DFT results

At the r2SCAN level, tetragonal silver hexafluorotitanate (space group P4_2/mnm) shows a ρ of 4.51 g/cm3, a decomposition energy (negative if stable) of 11 meV per atom and an E_coh per atom of 4.34 eV per atom. At the r2SCAN+rVV10 level, orthorhombic Cs2MgTe2 (space group Ibam) shows an E_form of -1.3 eV per atom. At the r2SCAN level, tetragonal Mn4OsIr2Ga (space group P4/mmm) shows a ρ of 13.02 g/cm3, a decomposition energy (negative if stable) of -5 meV per atom, an E_coh per atom of 5.13 eV per atom and an electronic DOS g(EF) of 0.45 per eV per atom. According to r2SCAN+rVV10, monoclinic MnFeSe2I (space group C2/m) has an E_form of -0.6 eV per atom. At the r2SCAN level, orthorhombic TaOsIr (space group Pnma) shows a bulk modulus B of 324 GPa. According to r2SCAN+U+rVV10, monoclinic CuFeGaGeO6 (space group Cm) has a ρ of 5.52 g/cm3 and a decomposition energy (negative if stable) of 104 meV per atom. According to r2SCAN+rVV10, orthorhombic LaNbS3 (space group Pnma) has an E_form of -1.8 eV per atom. At the r2SCAN level, monoclinic trifluoroborane (space group P2_1/c) shows an E_form of -3.0 eV per atom. According to r2SCAN, LiCuAl2S4 (space group I-4) has an average volume per atom of 19 Å^3/atom. According to r2SCAN+rVV10, triclinic Zn3Bi (space group P-1) has an E_form of 0.0 eV per atom. At the r2SCAN+U+rVV10 level, trigonal CoMoF7 (space group P-3) shows an average volume per atom of 13 Å^3/atom. At the r2SCAN+U level, triclinic PbWO3 (space group P1) shows a highest magnetic moment on any atom of 0.89 μB, a magnetization of 0.23 T, an absolute spin polarisation at the Fermi level of 66 % and an energy of the lowest non-ferromagnetic order relative to the ferromagnetic state of 9 meV per magnetic atom. At the r2SCAN+rVV10 level, trigonal CuCoCr2Te6 (space group P3m1) shows an E_form of -0.3 eV per atom. At the r2SCAN+rVV10 level, rhombohedral BiFeO3 (space group R3c) shows a bulk modulus B of 122 GPa. When BiFeO3 (R3c) is measured, the bulk modulus is 100 GPa (powder, synchrotron XRD in a diamond anvil cell at room temperature). At the r2SCAN level, the (112) surface of TcNi2B2 (space group Pmmm) (no spin) shows a surface energy σ of 2.6 J/m². At the r2SCAN+rVV10 level, Mo3PN4 (space group R3m) shows an E_form of -0.6 eV per atom. At the r2SCAN level, Ti16CrAl15 (space group P4/mmm) shows an average volume per atom of 16 Å^3/atom. At the r2SCAN level, orthorhombic Sc4Co3NiIn2 (space group Amm2) shows an E_form of -0.3 eV per atom. According to r2SCAN, cubic Laves phase LuCo2 (space group Fd-3m) has a net magnetization of 0.7 Bohr magnetons per atom. According to r2SCAN, hexagonal YNi2 (space group P6_3/mmc) has a modulus of rigidity of 45 GPa and a Young's modulus (Y) of 121 GPa. At the r2SCAN+DMFT at 600 K with a fixed double counting level, tetragonal RhIn3 (space group P4_2/mnm) shows a minimum of the magnetic-ion character at the VBM and at the CBM (DMFT, 0 if gapless or if the gap is set by a wide band) of 0.00 %. At the r2SCAN level, cubic Ta3N4 (space group I-43d) shows a ρ of 10.02 g/cm3, an E_coh per atom of 7.00 eV per atom and an electronic DOS g(EF) of 0.674 per eV per atom. According to r2SCAN, triclinic Ag2ZnSiS4 (space group P1) has an average volume per atom of 21 Å^3/atom. According to r2SCAN, SrHf2CoP4 (space group P21/m) has a ρ of 6.96 g/cm3, a decomposition energy (negative if stable) of 75 meV per atom, an E_coh per atom of 5.22 eV per atom and an electronic DOS g(EF) of 0.32 per eV per atom.